tetragonal Al2 Ir2 Mn1 Ru1 Zr2 in P-4m2; HSE03; magnetization M 0.61 μB per atom
trigonal Co7 Cu1 Ni2 in P3m1; r2SCAN meta-GGA; magnetization M 1.39 μB per atom
trigonal Cu1 Ge1 O5 Sc2 in P3m1; DFT-LDA; magnetization M 0.01 μB per atom
tetragonal Co1 Mg1 Mn1 Pt1 in P42/mmc; DFT (PBEsol); magnetization M 1.02 μB per atom
HfVO4 in I41md, +1% uniaxial strain along [100]; r2SCAN meta-GGA; magnetization M 0.17 μB per atom
monoclinic O8 Ti3 V1 in Pm; r2SCAN meta-GGA; magnetization M 0.08 μB per atom
Pd2Pt2Ni7 in C2/m, on the lattice of Co2Pt2Ni7; DFT (PBEsol); magnetization M 0.52 μB per atom
MnAg7 in I4/mmm; DFT (PBEsol); magnetization M 0.00 μB per atom
Sc2NiVO6 in R3; DFT (PBEsol); magnetization M 0.10 μB per atom
Ni5FeCo4 in P4/mmm, on the lattice of Mn5FeCo4; SOGGA; magnetization M 1.29 μB per atom
FeCo2B in Pnma, +0.5% biaxial strain in the (100) plane; r2SCAN meta-GGA; magnetization M 1.35 μB per atom
L10 CoPt, +2.25% shear strain between [100] and [001]; SOGGA; magnetization M 1.08 μB per atom; vs experiment: unstrained CoPt (P4/mmm): net moment 1.2 μB/atom
orthorhombic Co3 Mn3 Ni2 in Immm; HSE12s; magnetization M 2.24 μB per atom
trigonal Co1 Ni2 in P-3m1; DFT (PBEsol); magnetization M 0.98 μB per atom
tetragonal Co4 Ga1 Hf3 in P4/mmm; PBEsol+SOC; magnetization M 0.18 μB per atom
trigonal Co3 Cr1 Sb4 in P-3m1, spins 120° spiral; DFT (PBEsol); magnetization M 0.00 μB per atom
Hf2TiCrN4 in Pmm2, +0.8% biaxial strain in the (100) plane; HSE06 hybrid DFT; magnetization M 0.38 μB per atom
BeMn2Se2Te in P3m1; HSE06 hybrid DFT (remark: not the ground state); magnetization M 1.67 μB per atom
triclinic Co4 Fe1 Ni12 Pt1 in P-1, -2% uniaxial strain along [100]; DFT (PBEsol); magnetization M 0.97 μB per atom
RuPt6Ni in P4/mmm, on the lattice of RuIr6Ni; DFT (PBEsol) (remark: doubtful); magnetization M 0.08 μB per atom
Ru5Cu2Ni in R-3m; r2SCAN meta-GGA; magnetization M 0.25 μB per atom
Mn8Ru3Pd in P4/mmm; r2SCAN meta-GGA (remark: doubtful: it relaxed to a cell whose proportions differ from the given one's by over 8%); magnetization M 2.28 μB per atom
trigonal Hf1 S8 Sn2 V1 in P3m1, -0.5% biaxial strain in the (0001) plane; rev-vdW-DF2; magnetization M 0.08 μB per atom
Fe4Pd4Pt5 in I4/m; SCAN+rVV10; magnetization M 1.27 μB per atom
tetragonal Fe2 S6 Te1 in P42/mnm; rSCAN; magnetization M 0.67 μB per atom
hexagonal Fe1 Rh3 in P63/mmc; HSE06 hybrid DFT (remark: not the ground state); magnetization M 1.19 μB per atom
cubic Al1 Fe1 Ru2 in Fm-3m, +1.6% biaxial strain in the (110) plane, other dimensions held; HSE06 hybrid DFT (remark: not the ground state); magnetization M 0.81 μB per atom
orthorhombic Al1 Mn3 Ta2 in Cmmm, on the lattice of V2Mn3Al; r2SCAN meta-GGA; magnetization M 0.32 μB per atom
Sc2MnAgC in P4/mmm; MVS; magnetization M 0.00 μB per atom
tetragonal Fe6 In1 Sb1 in P4/mmm, +2.4% biaxial strain in the (001) plane; DFT-LDA; magnetization M 1.58 μB per atom
cubic Co1 Mn1 in Pm-3m, +4.5% uniaxial strain along [001], other dimensions held; WC; magnetization M 2.01 μB per atom
Ba2CdReO6 in Fm-3m; PBEsol+SOC; magnetization M 0.09 μB per atom; vs experiment: Ba2CdReO6 (I4/m): saturation moment per atom 0.021 μB (polycrystal, 2 K, magnetometry at 7 T)